Calculated properties

1. Ti3Sn3C4Ge2 (space group P3m1), at 1 GPa: r2SCAN meta-GGA DOS within ~0.4 eV of EF 0.458 states/eV per atom
2. NbRuCoGa (space group F-43m): r2SCAN meta-GGA DOS within ~0.2 eV of EF 0.384 states/eV per atom, mean carrier speed at the Fermi energy 3.435 10⁵ m/s, spin polarisation near the Fermi level 96.76 %, VRH shear modulus G 77.84 GPa, E_VRH 208.6 GPa, elastic modulus C11 277.0 GPa
3. CaN6 (space group P21/m): PET-OMat-S (machine-learned potential) (remark: doubtful: the cell is unstable against strain in DFT) VRH shear modulus G 12.76 GPa, E_VRH 31.51 GPa, isotropic Poisson ratio (VRH) 0.235, speed of sound (longitudinal, polycrystalline) 4.152 km/s, polycrystalline transverse sound velocity 2.444 km/s, elastic Debye temperature θD 336.3 K
4. COSe (space group R3m), at 4 GPa: r2SCAN+D3(BJ) directionally averaged hole effective mass (harmonic mean) 1.563 m0
5. RhNiTe (space group F-43m): SOGGA (remark: without LO-TO splitting) highest phonon wavenumber at q = 0 (without LO–TO splitting) 235 cm-1
6. Co3Al2Si (space group P4/mmm), no spin: PBEsol+SOC DOS within ~0.4 eV of EF 0.610 states/eV per atom, ΔE vs. the FM-initialized calculation 10.95 meV per Co atom
7. GeGa2S4 (space group C2/m): r2SCAN meta-GGA theoretical density 4.070 g/cc, mean distance to the closest neighbouring atom 2.389 angstrom, lattice parameter a 13.24 angstrom, b-axis lattice constant 3.719 angstrom, unit-cell parameter c 6.052 angstrom, conventional unit-cell parameter β 111.3 °
8. Mo2CrO8 (space group P-3m1): rev-vdW-DF2 volume per atom 14.6 Å³ per atom
9. MgAl2SnO6 (space group P-3m1), at 1.5 GPa: PET-OMat-S+D3(BJ) (machine-learned potential) volume per atom 11.2 Å³ per atom
10. Al3B5Sb5As3 (space group P3m1): TPSS DOS within ~0.4 eV of EF 0.142 states/eV per atom
11. Y6Al2CN (space group P4/mmm): r2SCAN meta-GGA formation energy -0.85 eV/atom
12. Ti2TaCu6 (space group P6/mmm), at 4.5 GPa: SCAN+rVV10 DOS within ~0.2 eV of EF 0.423 states/eV per atom
13. Ni2Pt3Ti5Ge5 (space group C2), at 15 GPa: HSE06 hybrid DFT longest Ni bond length in the first coordination shell 2.410 angstrom, volume change -7.251 %
14. SnZnNa2Se4 (space group I-42m), at 4 GPa: r2SCAN meta-GGA directionally averaged hole effective mass (harmonic mean) 0.577 m0
15. Sr3V2O8 (space group C2): DFT (PBEsol) lattice parameter a 9.679 angstrom, b-axis lattice constant 5.577 angstrom, unit-cell parameter c 7.415 angstrom, theoretical density 4.538 g/cc, mean distance to the closest neighbouring atom 1.882 angstrom, conventional unit-cell parameter β 115.7 °
16. CrN (space group I4/mmm), -1% uniaxial strain along [100]: DFT-LDA DOS within ~0.4 eV of EF 0.825 states/eV per atom, largest local spin magnetic moment μ_spin 1.988 μ_B; vs expt.: unstrained CrN (orthorhombic antiferromagnetic, Pnma): ordered moment 2.36 μB (for Cr, neutron diffraction)
17. Ba2PbUO6 (space group Fm-3m): LAK calculated band gap 1.48 eV
18. BiAgRbCs (space group Ama2): DFT (PBEsol) VRH shear modulus G 5.66 GPa, E_VRH 15.01 GPa, relative energy vs. the P21/m polymorph 5.55 meV atom⁻¹, isotropic Poisson ratio (VRH) 0.326, speed of sound (longitudinal, polycrystalline) 1.997 km/s
19. V2Ca3O7 (space group I4/mmm): SOGGA11 DOS within ~0.4 eV of EF 0.319 states/eV per atom, spin polarisation near the Fermi level 1.65 %, largest local spin magnetic moment μ_spin 0.046 μ_B
20. PtPd2Ge4 (space group R-3m): DFT-LDA DOS within ~0.2 eV of EF 0.363 states/eV per atom
21. CaPO3 (space group R-3): PBEsol+D3(BJ) (remark: doubtful: it includes the strain energy of another functional's geometry) formation energy -2.24 eV/atom
22. Mg2Ge2P3As (space group Pm), -2% uniaxial strain along [001]: r2SCAN0 volume per atom 22.3 Å³ per atom
23. Al3Ga2InN6 (space group P3m1): DFT (PBEsol) volume per atom 11.6 Å³ per atom
24. MnCdSi (space group P4/nmm), on the lattice of MgMnSi: r2SCAN meta-GGA mean distance to the closest neighbouring atom 2.528 angstrom, average nearest-neighbor distance at the 9-coordinate Cd site 2.852 angstrom